## PdCoO2 delafossite, (11-20) surface, 8.6 Å thick film
RPBE results
work function: 4.3 eV
experimental value: PdCoO2 (R-3m): work function 7.8 eV (single crystal, (0001) face, scanning tunnelling microscopy)

## boron nitride, O substituting for N (ON) in a sheet, site fraction 1/16
PBEsol results
work function: 1.4 eV

## La2PtAu (Amm2), (010) surface, 7.9 Å film
PBEsol results
work function: 3.0 eV

## Sc2BiSbSe4Te2 (Cm, no. 8), 2D sheet, 2-layer slab
LDA results
remark: doubtful
work function: 3.4 eV

## WTiSi2 (Imm2, no. 44), (100) surface, 4.6 Å thick film
PBEsol results
work function: 4.1 eV

## LaCuAl3, thin (100)-oriented layer, ca. 8 Å thick
r²SCAN+rVV10 results
work function: 4.0 eV

## LuScPt2Bi2 (R3m, no. 160), (11-20) surface, 7.0 Å thick film
r2SCAN results
remark: doubtful
work function: 4.0 eV

## CoWP (Pnma, no. 62), (001) surface, 10.0 Å thick film
PBEsol results
work function: 4.4 eV

## MnPSe3 (R-3), sheet, 2 layers
rev-vdW-DF2 results
remark: not the ground state
work function: 5.0 eV

## CeFeSi, thin (100)-oriented layer, slab thickness of about 8 Å, indexed in the ordered cell, Si atoms nearest the surface replaced with Al
PBEsol results
work function: 3.6 eV

## La2Ni2In (P4/mbm, no. 127), (100) surface, 3.8 Å thick film
r2SCAN results
work function: 2.4 eV

## Sc2CN (P4/mmm, no. 123), (110) surface, 9.2 Å thick film
r2SCAN results
work function: 4.2 eV

## RuNi, (100) film, about 8 Å thick ({111} on the underlying cubic axes)
PBE results
work function: 5.2 eV

## MnCoAl2, thin (110)-oriented layer, about 8 Å thick, with tin in place of the outermost aluminum
r2SCAN results
remark: doubtful
work function: 4.3 eV

## Zr (Fm-3m), (001) surface, 8.9 Å film
MS2 results
work function: 4.0 eV
experimental value: Zr (P63/mmc): work function 4 eV (polycrystal, preferred literature value)

## TiMo6 (C2/m), (100) surface, 8.9 Å film
PBE results
work function: 4.0 eV

## TaWSe4 (C2/m, no. 12), 2D sheet, thickness 1 layer
WC results
work function: 5.5 eV

## NiCuAl (I4mm, no. 107), (110) surface, 12.3 Å thick film
PBEsol results
work function: 4.9 eV

## AlFe2Si (Fm-3m), (110) surface, 3.9 Å film
PBE results
remark: doubtful
work function: 4.8 eV

## CaCo2As2 (I4/mmm), (101) surface, 3.7 Å film
PBE results
work function: 4.5 eV

## Cu4Zn (I4/m, no. 87), (110) surface, 4.1 Å thick film
r²SCAN+D4 results
work function: 4.2 eV

## Ti9Se2 (Pbam, no. 55), (010) surface, 15.3 Å thick film
LDA results
work function: 3.6 eV

## YInN2 (P4/mmm, no. 123), (110) surface, 11.9 Å thick film
PBEsol results
work function: 3.7 eV

## B20 ruthenium monosilicide, (001) surface, 11.7 Å thick film
PBE+D2 results
work function: 4.6 eV

## Nb2CN (P3m1, no. 156), (11-20) surface, 8.1 Å thick film
PW91 results
work function: 3.9 eV

## PdNiGeSi (P21/m, no. 11), (001) surface, 6.0 Å thick film
LDA results
work function: 4.7 eV

## Ti4CN3 (C2/m, no. 12), (010) surface, 6.0 Å thick film
LDA results
work function: 3.8 eV

## HfZr2N3 (I4/mmm, no. 139), (001) surface, 13.7 Å thick film
PBE results
work function: 2.2 eV

## MgAg2 (Cmcm, no. 63), (001) surface, 11.9 Å thick film
PBE results
remark: doubtful: the k-mesh, or the interpolation on it, may be too coarse
work function: 4.3 eV

## PtPdSi2 (P21/m), (010) surface, 5.3 Å film
r2SCAN results
work function: 4.8 eV

## 3R-niobium disulfide, 2D sheet, 2-layer slab
r²SCAN+rVV10 results
work function: 6.3 eV

## orthorhombic copper diselenide, (010) surface, 15.6 Å thick film
r²SCAN+rVV10 results
work function: 5.3 eV